{"compound": "hexagonal SiO2", "space_group": "P6_222, no. 180", "system": "+1.2% biaxial strain parallel to (0001)", "method": "PBE0@PBE", "computed band gap [eV]": 8.10, "measured": "unstrained SiO2 (quartz, P3121): band gap 9.0 eV (approximate)"}
{"compound": "rhombohedral TiNbGe2", "space_group": "R-3m, no. 166", "method": "r2SCAN", "computed band gap [eV]": 0.00}
{"compound": "tetragonal Ge2SiC", "space_group": "P-4m2, no. 115", "system": "-1% biaxial strain parallel to (100)", "method": "PBEsol", "computed band gap [eV]": 0.00}
{"compound": "tetragonal Pb2NbTiO6", "space_group": "P4/mmm, no. 123", "system": "+3% [110] uniaxial strain", "method": "LDA", "computed band gap [eV]": 0.00}
{"compound": "zinc-blende AlN", "system": "biaxially strained by +2% in the (111) plane, cell otherwise fixed", "method": "PW91", "computed band gap [eV]": 3.21, "measured": "unstrained AlN (zinc blende, F-43m): band gap 5.34 eV (indirect)"}
{"compound": "orthorhombic InGaAlSb3", "space_group": "Pmm2, no. 25", "method": "PBEsol", "computed band gap [eV]": 0.15}
{"compound": "monoclinic ordered YScAl0.5In0.5N3", "space_group": "P2/m, no. 10", "system": "-4.5% biaxial strain parallel to (001)", "method": "B3LYP", "computed band gap [eV]": 1.87}
{"compound": "wakefieldite (CeVO4)", "system": "-1.6% biaxial strain parallel to (100)", "method": "PBE", "computed band gap [eV]": 0.00, "measured": "unstrained CeVO4 (I41/amd): band gap 1.8 eV (powder, diffuse reflectance)"}